Compound, Symmetry, Case, Method, Remark, V/N [Å^3/atom], lab value
MnNiP, P-62m, +0.8% biaxial strain in the (10-10) plane, DFT (PBEsol), -, 11.0, -
O6PbSnTi2, P4/mmm, -, DFT (PBEsol), -, 11.9, -
trigonal lithium niobate, -, at 6 gigapascals, DFT (r2SCAN), -, 10.3, "LiNbO3 (R3c) at ambient pressure: volume 10.62 Å³/atom (293 K, diffraction)"
GeC (germanium carbide), P63/mmc, -, GFN1-xTB (tight binding), doubtful: it relaxed to a cell whose proportions differ from the given one's by over 8%, 20.7, -
BaSrTi2O6, P4mm, +1.6% uniaxial strain along [110], DFT (PBEsol), -, 12.4, -
C3Si2Ta3W2, R3m, -, PET-OMAD-S (machine-learned potential), -, 12.8, -
Pb7C, Amm2, -, DFT (PBEsol), -, 31.7, -
VSe (vanadium monoselenide), Cmcm, -, DFT (r2SCAN), -, 18.4, VSe (P63/mmc): volume 16.59 Å³/atom (diffraction)
SSeW, R3m, at 1 gigapascals, GFN1-xTB (tight binding), -, 17.4, -
AgBiO2, R-3m, -, vdW-DF-cx, -, 15.3, -
GePb, P63mc, -, rVV10, -, 34.5, -
CSi3Sn2, P3m1, -, DFT (LDA), -, 20.0, -